{"compound": "Si3GeSn2", "space_group": "P3m1, #156", "system": "biaxial ε_∥ = -2.25%, (0001) plane", "method": "r2SCAN", "energy relative to the unstrained cell [meV/atom]": 13.49, "mean in-plane stress, positive in tension [GPa]": -3.890}
{"compound": "W3S8O", "space_group": "Cmmm, #65", "method": "PET-MAD-S 1.6 (machine-learned potential)", "elastic Debye temperature [K]": 393.9}
{"compound": "rhombohedral BaBiO3", "space_group": "R-3", "system": "+1.5% biaxial strain in the (11-20) plane", "method": "r2SCAN", "remark": "doubtful: the cells may differ in a second way, such as a distortion that only some of them made, so their differences needn't come from the stated change", "energy relative to the unstrained cell [meV/atom]": 1.557}
{"compound": "delafossite AgInO2", "space_group": "R-3m", "measured": "AgInO2 (delafossite, R-3m): electron mobility = 1.4 cm²/(V s) (film, 3.3e+20 carriers per cm³, 298 K, Hall mobility, n-type, Sn doped), electron mobility = 1.4 cm²/(V s) (film, 3.3e+20 carriers per cm³, 298 K, Hall mobility, Sn-doped, degenerate n-type)", "method": "PBEsol on HSE06 bands with spin–orbit coupling", "electron mobility at 300 K (mean over directions) [cm²/(V s)]": 317.1, "electron mobility at 300 K (in the basal plane) [cm²/(V s)]": 283.3, "electron mobility at 300 K (along c) [cm²/(V s)]": 384.6, "electron mobility at 300 K (in the strained plane, on average) [cm²/(V s)]": 334.0, "electron mobility at 300 K (normal to the strained plane) [cm²/(V s)]": 283.3, "hole mobility at 300 K (mean over directions) [cm²/(V s)]": 16.57}
{"compound": "zirconium platinum gallium antimonide (Zr2Pt2GaSb)", "space_group": "I-42d, #122", "system": "+0.8% strain applied along the [110] axis", "method": "PET-OMAD-S (machine-learned potential)", "energy relative to the unstrained cell [meV/atom]": 0.727, "uniaxial stress, positive in tension [GPa]": 1.408}
{"compound": "LaHg3Al intermetallic", "space_group": "I4mm, #107", "system": "cell parameters taken from LaZn3Al", "method": "PBEsol", "lowest optical phonon at the zone centre (negative if imaginary) [cm⁻¹]": 37.57}
{"compound": "zinc tungsten oxide (ZnWO4)", "space_group": "P2/c, #13", "system": "-1% strain applied along the [010] axis", "measured": "unstrained ZnWO4 (P2/c): volume = 11.07 Å³/atom (293 K, diffraction)", "method": "HSE06", "volume [Å³ per atom]": 11.0}
{"compound": "iron gallium telluride (FeGa2Te4)", "space_group": "P-42m, #111", "method": "LDA", "remark": "not the ground state", "density of states within about 0.2 eV of the Fermi level [states/eV per atom]": 0.560, "spin polarisation near the Fermi level [%]": -74.45, "largest spin moment on one atom [μB]": 2.979}
{"compound": "Ta2CTe2", "space_group": "R-3m, #166", "method": "LDA", "density of states within about 0.2 eV of the Fermi level [states/eV per atom]": 0.235}
{"compound": "MgZn5O6", "space_group": "P-3m1", "system": "+1% uniaxial strain along [0001]", "method": "r2SCAN", "mean transverse strain [%]": -0.263}
{"compound": "CrCdGaF6", "space_group": "P312", "method": "HSE06", "remark": "without LO-TO splitting", "top optical phonon [cm⁻¹]": 510}
{"compound": "Hf2Cu2Si2AsP", "space_group": "P4mm, #99", "method": "LAK", "energy of formation [eV per atom]": -0.56}
{"compound": "zinc molybdenum nitride (ZnMoN2)", "space_group": "P63/mmc, #194", "system": "biaxial ε_∥ = +1%, (0001) plane", "method": "r2SCAN", "strain normal to the (0001) plane [%]": -0.498}
{"compound": "Ca2ZnAsSb", "space_group": "Cmc21", "method": "LDA", "mean electron mass [electron masses]": 0.26}
{"compound": "TaOs3", "space_group": "Pm-3m", "method": "vdW-DF-cx", "density of states within about 0.2 eV of the Fermi level [states/eV per atom]": 1.004, "mean Fermi velocity [10⁵ m/s]": 4.913}
{"compound": "strontium lanthanum ruthenium oxide (Sr2LaRuO6)", "space_group": "P-1, #2", "method": "WC", "remark": "not the ground state; doubtful: it includes the strain energy of another functional's geometry", "energy of formation [eV per atom]": -2.52}
{"compound": "Hg3SSe2", "space_group": "P3m1, #156", "system": "P = 4 GPa", "method": "r2SCAN", "volume [Å³ per atom]": 26.6}
{"compound": "C38-type MnAlGe", "system": "biaxial ε_∥ = +2%, (110) plane", "method": "HSE12", "remark": "doubtful", "energy relative to the unstrained cell [meV/atom]": 6.301, "mean in-plane stress, positive in tension [GPa]": 1.559}
{"compound": "lithium indium oxide (LiInO2)", "space_group": "R-3m, #166", "measured": "LiInO2 (tetragonal, I41/amd): band gap = 4.0 eV (powder, UV-vis diffuse reflectance)", "method": "PBEsol+D3", "theoretical band gap [eV]": 2.27}
{"compound": "Mn6Zn2CN", "space_group": "Fm-3m, #225", "method": "r2SCAN", "remark": "doubtful: two programs disagree under PBEsol", "density [g/cm³]": 6.415, "mean distance to the nearest neighbour [Å]": 2.153}
{"compound": "W2SnS4Se2", "space_group": "P3m1, #156", "method": "rVV10", "density of states within about 0.2 eV of the Fermi level [states/eV per atom]": 0.246}
{"compound": "GaAl2N3", "space_group": "I4/mmm", "system": "-0.8% biaxial strain in the (001) plane", "method": "PET-OMAD-S (machine-learned potential)", "volume [Å³ per atom]": 8.6}
{"compound": "Ga2SeS", "space_group": "P1, #1", "method": "LDA", "energy of formation [eV per atom]": -0.63}
{"compound": "Ag2HgGeS2Te2", "space_group": "Fmm2, #42", "method": "HSE12+SOC", "remark": "doubtful", "theoretical smallest direct gap [eV]": 0.787}
{"compound": "Al2Ga2P3As", "space_group": "Fmm2, #42", "method": "LDA", "highest zone-centre vibration of the computed cell [cm⁻¹]": 438.8}
{"compound": "BaSrAg2PAs", "space_group": "Imm2", "method": "HSE06", "remark": "doubtful: it includes the strain energy of another functional's geometry", "energy of mixing from Sr2Ag2PAs and Ba2Ag2PAs in the P-6m2 structure [meV/atom]": 8.463}
{"compound": "w-BAs", "method": "r2SCAN", "energy relative to the zinc blende structure [meV/atom]": 11.69}
{"compound": "B1 ZnO", "system": "-1.5% [111] uniaxial strain, lateral dimensions fixed", "method": "PBEsol+D4", "energy relative to the unstrained cell [meV/atom]": 2.105, "uniaxial stress, positive in tension [GPa]": -4.726}
{"compound": "LiGaGeSeS3", "space_group": "P1", "method": "PBEsol", "volume [Å³ per atom]": 22.3}
{"compound": "Nb3C2", "space_group": "P4/mbm", "method": "HSE06", "density of states within about 0.4 eV of the Fermi level [states/eV per atom]": 0.343}
{"compound": "TiRuPdGa", "space_group": "I-4m2", "method": "r2SCAN", "resistivity times mean free path, ρλ (in the basal plane) [10⁻¹⁶ Ω m²]": 135.7, "resistivity times mean free path, ρλ (along c) [10⁻¹⁶ Ω m²]": 5.675}
{"compound": "TaTiC", "space_group": "Cm", "method": "HISS", "density of states within about 0.2 eV of the Fermi level [states/eV per atom]": 0.335}